Computed values

formula & symmetry & case & theory & remark & bulk modulus B [GPa] & measured \\
\hline
MgZn2S3 & P3m1 & - & SevenNet-l3i5 (machine-learned potential) & - & 65 & - \\
BaSr3 & Fm-3m & - & PBE & - & 17 & - \\
TiTaNbAl$_{9}$ & Fmm2, #42 & - & MACE-MPA-0 (machine-learned potential) & - & 150 & - \\
trigonal elemental selenium & P3$_{2}$21, #154 & - & PET-MAD-S 1.6 (machine-learned potential) & - & 7 & bulk modulus = 7.9 GPa (298 K, isothermal, crystalline) \\
marcasite ferrous disulfide & - & - & r2SCAN & - & 155 & bulk modulus = 146.5 GPa (powder, high-pressure X-ray diffraction) \\
WMoN$_{2}$ & Pmc2$_{1}$, #26 & - & PBEsol & - & 380 & - \\
Li$_{4}$SrTe$_{2}$Br$_{2}$ & P4/mmm, #123 & - & SevenNet-0+D3(BJ) (machine-learned potential) & - & 20 & - \\
cubic perovskite caesium tin iodide & - & - & SevenNet-0+D3(BJ) (machine-learned potential) & - & 16 & - \\
In$_{2}$GaAlS$_{6}$ & P$\bar{6}$m2, #187 & - & SevenNet-0 (machine-learned potential) & - & 72 & - \\
Pb$_{3}$GeSe$_{4}$ & P4/mmm, #123 & - & GFN1-xTB (tight binding) & - & 71 & - \\
SnBi$_{2}$Sb$_{2}$Te$_{7}$ & P$\bar{3}$m1, #164 & - & PBE+D3(BJ) & - & 41 & - \\
BaSrCrO$_{3}$ & Imm2, #44 & - & CHGNet 0.3.0 (machine-learned potential) & not the ground state; doubtful: it relaxed to a cell whose proportions differ from the given one's by over 8% & 81 & - \\
MoRuSiGe & Pmm2, #25 & - & PET-OMat-S (machine-learned potential) & - & 200 & - \\
Ti$_{2}$Si$_{3}$C$_{5}$ & R3m, #160 & - & PET-MAD-S 1.6 (machine-learned potential) & - & 186 & - \\
L12 PtPd$_{3}$ & Pm$\bar{3}$m, #221 & - & PBEsol & - & 240 & - \\
Ag$_{3}$CuIn$_{8}$ & C222, #21 & - & PET-MAD-S 1.6 (machine-learned potential) & - & 59 & - \\
hcp Ru & P63/mmc & - & GFN1-xTB (tight binding) & - & 215 & bulk modulus = 321 GPa \\
Cd$_{6}$Se$_{3}$TeS$_{2}$ & P2, #3 & - & PET-OMat-S (machine-learned potential) & - & 48 & - \\
Cu & Fm-3m & - & PBE & doubtful & 143 & bulk modulus = 137.8 GPa \\
C15 Laves phase BaPd2 & Fd-3m & on the lattice of BaRh2 & MACE-MPA-0 (machine-learned potential) & - & 90 & - \\
CdHgSe$_{2}$ & P$\bar{4}$m2, #115 & - & PET-MAD-S 1.6 (machine-learned potential) & - & 47 & - \\
Pb$_{2}$BiTaO$_{6}$ & R$\bar{3}$, #148 & - & SevenNet-0 (machine-learned potential) & - & 111 & - \\
SrCa2F6 & P-3m1 & - & PBE & - & 71 & - \\
Ca$_{2}$TiSnO$_{6}$ & Pmm2, #25 & - & MACE-MPA-0 (machine-learned potential) & doubtful: the cell is unstable against strain in DFT & 102 & - \\